Calculated properties

* In2Al2BAs5 (space group R3m), (11-20) surface, 6.0 Å film: HSE06 calculated direct band gap 0.666 eV
* SnPtSe4 (space group C2/m), 2D slab, 1-layer: HSE06 calculated direct band gap 1.946 eV
* Ag2HgGeSe4 (space group I-42m), (1 0 0)-oriented surface, slab thickness = 11.8 Å: optPBE-vdW calculated direct band gap 0.872 eV
* HfO2 (space group C2/m), (010) surface, 11.8 Å film: TM calculated direct band gap 3.936 eV [experimental value: bulk HfO2 (phase not stated): smallest direct gap 5.9 eV]
* CsTlO2 (space group R-3m), (11-20) surface, 3.5 Å film: HSE06 calculated direct band gap 3.232 eV
* LiO (space group Pnma), (0 1 0)-oriented surface, slab thickness = 9.8 Å: PBEsol calculated direct band gap 2.128 eV [experimental value: bulk LiO (P63/mmc): optical gap 3.0 eV (powder, 295 K, UV/Vis diffuse reflectance)]
* ScZrTaO6 (space group P42nm), (1 0 0)-oriented surface, slab thickness = 7.2 Å: r²SCAN+D3(BJ) calculated direct band gap 3.971 eV
* TlAlPo2 (space group I4/mcm), (1 0 1)-oriented surface, slab thickness = 10.7 Å: r2SCAN calculated direct band gap 1.369 eV
* Sc2CF2 (space group R-3m), 2D slab, layer count 2: HSE06+D3 calculated direct band gap 2.406 eV
* LaAuSn (space group F-43m): HSE06 calculated direct band gap 0.875 eV
* AgAlO2, (100) slab, ca. 11 Å thick, outermost silver exchanged for copper: HSE06 calculated direct band gap 1.813 eV
* CsCdBiBr6 (space group P312), (11-20)-oriented surface, slab thickness = 3.6 Å: HSE06 calculated direct band gap 3.558 eV
* orthorhombic AgGaS2, (0 1 0)-oriented surface, slab thickness = 7.9 Å: HISS calculated direct band gap 3.361 eV [experimental value: AgGaS2 (Pna21): band gap 2.7 eV (nanostructure, 295 K, optical absorption)]
* GaAlBi2 (space group I-42d), (1 1 0)-oriented surface, slab thickness = 9.0 Å: LDA calculated direct band gap 0.489 eV
* CsHSe (space group P21/m): GW (G₀W₀@r²SCAN) calculated direct band gap 4.903 eV
* LuCuO3 (space group Pnma), (100) surface, 6.1 Å film: HSE06 calculated direct band gap 1.890 eV
* MgZrN2 (space group Pnma): HISS calculated direct band gap 3.102 eV
* KBiSe2 (space group R3m), (11-20) surface, 8.4 Å film: BLYP calculated direct band gap 1.833 eV [experimental value: bulk KBiSe2 (alloy, Fm-3m): band gap 0.84 eV (diffuse reflectance)]
* RbKMgH4 (space group I4mm), (100) surface, 4.1 Å film: HSE06 calculated direct band gap 3.521 eV
* SrAu2SnS4 (space group I222), (1 0 0)-oriented surface, slab thickness = 9.7 Å: r2SCAN calculated direct band gap 1.862 eV
* BeCdSe2 (space group Pna21), (0 1 0)-oriented surface, slab thickness = 11.9 Å: PBEsol calculated direct band gap 2.216 eV
* Cu2ZrS3 (space group P21/m): HSE06+D3 calculated direct band gap 1.574 eV
* HfSSe (space group Cm), sheet, 2 layers: HSE06+D3 calculated direct band gap 1.568 eV
* Cs2KRhCl6 (space group Fm-3m), (1 1 0)-oriented surface, slab thickness = 11.2 Å: PBEsol calculated direct band gap 1.283 eV
* Ga2Si2O7 (space group P21/c): r2SCAN calculated direct band gap 4.658 eV
* Cd2HgTe3 (space group Cc), (0 1 0)-oriented surface, slab thickness = 20.7 Å: HSE06 calculated direct band gap 1.356 eV
* PbSnS2 (space group P-3m1): HISS calculated direct band gap 0.312 eV
* CsTlTe (space group P3m1), (11-20)-oriented surface, slab thickness = 14.9 Å: HISS+SOC calculated direct band gap 1.628 eV
* HfSnSe4 (space group P21/m), 2D slab, layer count 2: GLLB-SC calculated direct band gap 1.746 eV
* FrAt (space group Pm-3m), (1 1 0)-oriented surface, slab thickness = 6.6 Å: r2SCAN calculated direct band gap 3.256 eV
* RbAg3Te2 (space group C2/m), (1 1 0)-oriented surface, slab thickness = 8.7 Å: PBEsol calculated direct band gap 0.827 eV
* P4N6O (space group Pnnm): HSE06 calculated direct band gap 6.360 eV